Computed values

rhombohedral Zn2AsBr (R3m, rhombohedral), +0.75% shear strain between [0001] and [1-100] by AM05 => total energy per atom referenced to zero strain 0.058 meV atom⁻¹, shear stress component 0.023 GPa
monoclinic BaSeO (Cc, monoclinic) by GGA-PBEsol => enthalpy of formation -1.7 eV/atom
orthorhombic Ta2Si3C2Ge3 (Imm2, orthorhombic) by GGA-PBE => crystal density 7.027 g/cm³, average nearest-neighbor distance 2.144 Å, a-axis lattice constant 3.015 Å, lattice parameter b 3.197 Å, lattice parameter c 33.74 Å, average distance from the Ta site to its first coordination shell 2.487 Å
lead tin oxide PbSn3O4, freestanding sheet, +1.2% uniaxial strain along a shortest lattice vector by DFT-LDA (remark: doubtful) => electron affinity 2.5 eV
columbite titanium dioxide, +3% biaxial strain in the (010) plane by PET-MAD-S 1.6 (machine-learned potential) => total energy per atom referenced to zero strain 21.23 meV atom⁻¹, avg. in-plane stress (+ = tension) 11.09 GPa
rhombohedral intermetallic Mn2Ag4GaSn (R-3m, rhombohedral) by GGA-PBEsol (remark: doubtful: it includes the strain energy of another functional's geometry) => enthalpy of formation 0.2 eV/atom
orthorhombic platinum nickel silicide PtNiSi2 (Pmc2_1, orthorhombic), -0.8% biaxial strain in the (100) plane by GGA-PBE => maximum first-shell bond length around platinum 2.814 Å, out-of-plane strain normal to (100) 0.912 %
trigonal ordered Sn0.5Ge0.5O2 (P-3m1, trigonal) by r2SCAN+rVV10 => calculated minimum direct band gap 1.984 eV
orthorhombic intermetallic Fe4PtPdNi2 (Pmm2, orthorhombic), -3% biaxial strain in the (100) plane by EAM (force field) => total energy per atom referenced to zero strain 9.248 meV atom⁻¹, avg. in-plane stress (+ = tension) -4.563 GPa
SnSSe, freestanding sheet by GGA-PBEsol => enthalpy of formation -0.4 eV/atom
orthorhombic MgCd2SSe2 (Imm2, orthorhombic), -3.6% biaxial strain in the (001) plane by HSE03 => calculated energy band gap 1.8 eV
rhombohedral intermetallic MnFeCo3Ni3 (R-3m, rhombohedral), +1.5% biaxial strain in the (0001) plane, other dimensions held by GGA-PBEsol (remark: doubtful) => total energy per atom referenced to zero strain 6.909 meV atom⁻¹
monoclinic zirconium molybdate (C2/c, monoclinic), -3% biaxial strain in the (010) plane by GGA-PBE => maximum first-shell bond length around oxygen 2.390 Å, out-of-plane strain normal to (010) 5.285 %
Zr2Fe3Ga (P63/mmc) by revTPSS => near-Fermi-level density of states (DOS, window half-width ≈ 0.4 eV) 0.693 states/eV per atom, electron spin polarization in an energy window around E_F -1.34 %, maximum local spin moment 1.671 Bohr magnetons
hexagonal ordered Na0.5Li0.5S (P-6m2, hexagonal) by MACE-MPA-0+D3(BJ) (machine-learned potential) => polycrystalline transverse sound velocity 2.332 km/s, Debye temperature (elastic) 295.4 K
hexagonal vanadium disilicide by TPSS => volume per atom 12 Å3/atom [expt.: volume 12.82 Å³/atom (diffraction)]
hexagonal InB3N4 (P-6m2, hexagonal) by vdW-DF => near-Fermi-level density of states (DOS, window half-width ≈ 0.2 eV) 0.079 states/eV per atom
orthorhombic intermetallic Co4Pd3Ni (Amm2, orthorhombic) by LAK => net magnetic moment μ 1.2 μB per atom
SiGe (Imm2) by HSE06@PBE => calculated energy band gap 1.0 eV [expt.: Si0.5Ge0.5 (alloy, amorphous): optical gap 1.43 eV (film, hydrogenated a-Si,Ge:H, about 50 at.% Ge, magnetron sputtered, Tauc plot)]
monoclinic Zr3Ti3C2N4 (Cm, monoclinic) by PET-MAD-S 1.6 (machine-learned potential) => bulk modulus K 233 GPa
NiSe (Fm-3m) by GGA-PBEsol => bulk modulus K 133 GPa
monoclinic TlCrOF3 (P2_1, monoclinic) by PBE+U => volume per atom 15 Å3/atom
NaCl-type cupric oxide by GGA-PBEsol => crystal density 7.242 g/cm³, average nearest-neighbor distance 2.089 Å, a-axis lattice constant 4.178 Å, mean distance d_avg of the 6 nearest atoms from the O site 2.089 Å [expt.: CuO (C2/c): density 6.49 g/cm³]
tetragonal molybdenum iridium oxide MoIrO6 (P4/mmm, tetragonal), at 5 GPa by GGA-PBE => electronic DOS g(E_F) 0.348 states/eV per atom